Y₂SeO₆ [No. 121], (110) in-plane biaxial strain of -3%, no out-of-plane cell relaxation
functional: PBEsol
effective mass of electrons: 0.76 m_0

CoFeTiGe [No. 216], in the unit cell of CrFeCoGe
functional: LDA
DOS within ~0.2 eV of E_F: 0.775 states/eV per atom
mean magnitude of the group velocity on the Fermi surface: 1.819 10⁵ m/s
DOS spin polarization near E_F: 37.66 %
maximum atom-resolved spin moment: 0.406 μB

ordered PbS₀.₅Se₀.₅, nanosheet, +1.6% in-plane biaxial strain
functional: HSEsol
remark: doubtful
E_vac − E_VBM: 4.88 eV

CuAg3Hg2Si2S8 [P1], at 1 GPa
functional: HSE06
unit-cell parameter a: 6.511 Å
b-axis lattice constant: 6.861 Å
c lattice constant: 7.667 Å
crystallographic density D_x: 5.338 g cm⁻³
mean nearest-neighbour (NN) spacing: 2.262 Å
min. Si–1NN distance: 2.109 Å

Pb₂CaTe₃ [No. 71]
functional: MN12-SX
theoretical E_g: 1.94 eV

Ni₂Co₂RuSi₁₀ [No. 160], (0001) in-plane biaxial strain of -3.6%, no out-of-plane cell relaxation
functional: HISS
DOS within ~0.4 eV of E_F: 0.176 states/eV per atom

ScPrOS₂ [No. 129]
functional: MACE-MPA-0 (machine-learned potential)
lowest ω_opt(Γ) (< 0 if imaginary): 51.22 cm⁻¹

TlHgCsCl₆ [No. 149]
functional: r²SCAN
V/N: 35.4 A^3/atom

Al₃Ga₄P₆As [No. 160]
functional: r²SCAN
formation enthalpy: -0.60 eV/atom

WTiAs [No. 189]
functional: r²SCAN
V/N: 15.5 A^3/atom

Sn₃Pb₄S₆Se [No. 8], +2% [010] uniaxial strain
functional: r²SCAN
strain energy per atom: 1.921 meV per atom
σ (uniaxial, tension positive): 1.195 GPa

ordered Sr₀.₅Ca₁.₅RhAgN [No. 69]
functional: r²SCAN
unit-cell parameter a: 7.584 Å
b-axis lattice constant: 10.14 Å
c lattice constant: 10.36 Å
crystallographic density D_x: 5.481 g cm⁻³
mean nearest-neighbour (NN) spacing: 2.417 Å

ordered Hf₀.₂₅Zr₀.₂₅Ti₀.₅Si₂ [No. 6]
functional: r²SCAN
formation enthalpy: -0.55 eV/atom

Mg2Ga [P-62m]
functional: r²SCAN
DOS within ~0.2 eV of E_F: 0.291 states/eV per atom
relative total energy (P6̄2c phase taken as zero): -3.48 meV per atom

Rh5Al3 [Cmmm], +2% biaxial strain in the (010) plane
functional: BLYP
DOS within ~0.2 eV of E_F: 0.651 states/eV per atom

α-PbO₂
functional: PBEsol
V/N: 13.7 A^3/atom
measured: volume 13.49 Å³/atom (diffraction)

HfGa₂MgO₆ [No. 146]
functional: r²SCAN0
theoretical minimum vertical band gap: 6.667 eV
median optical transition energy: 12.88 eV

BaZn2Si [Cmcm]
functional: BEEF-vdW
DOS within ~0.2 eV of E_F: 0.344 states/eV per atom
relative total energy (R3m phase taken as zero): -34.07 meV per atom

Nb5CoRu5Pt [Imm2]
functional: r²SCAN+rVV10
DOS within ~0.4 eV of E_F: 0.855 states/eV per atom

CHP₅O₃ [No. 9]
functional: r²SCAN+D3(BJ)
remark: doubtful
harmonic mean of the directional hole effective masses: 1.371 m_0

ordered Cd₀.₅Mg₀.₅S [No. 122]
functional: HSE06
formation enthalpy: -1.15 eV/atom

MgO [Fm-3m]
functional: LDA+U
ν_VRH: 0.192
longitudinal sound velocity v_l (polycrystalline): 9.804 km/s
transverse acoustic velocity v_T in polycrystalline form: 6.052 km/s
Debye temperature Θ_D from the average sound velocity: 955.2 K
measured: Poisson's ratio 0.18 (cubic), longitudinal speed of sound 9.71 km/s (298 K), transverse speed of sound 6.046 km/s (rock salt, 298 K, Hill average from single-crystal constants, ultrasonic pulse), Debye temperature 946 K (calorimetric, low-temperature limit)

HgSrBaGe [No. 216], in the unit cell of BaSrHgSn
functional: sX-LDA
remark: doubtful: the gap is so narrow that the bands may be crossed or inverted
theoretical E_g: 0.09 eV

AgCo₆Ni [No. 123]
functional: HSE06
remark: doubtful: the cell isn't fully relaxed
DOS within ~0.2 eV of E_F: 0.305 states/eV per atom
DOS spin polarization near E_F: -35.98 %
maximum atom-resolved spin moment: 2.173 μB

MnMg₇O₈ [No. 123], -1% [110] uniaxial strain
functional: PBEsol
maximum atom-resolved spin moment: 4.367 μB
strain energy per atom: 0.953 meV per atom
σ (uniaxial, tension positive): -2.973 GPa

TaGaBa₂O₆ [No. 225]
functional: PET-MAD-S 1.6 (machine-learned potential)
VRH shear modulus G: 96.98 GPa
Hill-averaged Young's modulus: 243.2 GPa
C11: 260.1 GPa
C12: 116.8 GPa
C44: 118.8 GPa
ν_VRH: 0.254

Pt12FeNi2 [I4/m]
functional: SevenNet-0 (machine-learned potential)
V/N: 14.8 A^3/atom

Sb₂S₃ [No. 167]
functional: PBEsol
remark: doubtful: it relaxed to a cell whose proportions differ from the given one's by over 8%
harmonic mean of the directional hole effective masses: 0.250 m_0

Sc6CuTeSe [P-62m]
functional: r²SCAN
crystallographic density D_x: 4.764 g cm⁻³
mean nearest-neighbour (NN) spacing: 2.808 Å
unit-cell parameter a: 7.636 Å
c lattice constant: 7.452 Å

Ni₄Pt₄RuFe [No. 99]
functional: optB88-vdW
magnetization M: 0.59 μ_B/atom

ordered SnSe₁.₅Te₀.₅ [No. 160]
functional: optB88-vdW
DOS within ~0.2 eV of E_F: 0.732 states/eV per atom

Ag₂Zn₃Pd₄ [No. 71], in the unit cell of Pd₄Cd₃Ag₂
functional: PBEsol
DOS within ~0.2 eV of E_F: 0.332 states/eV per atom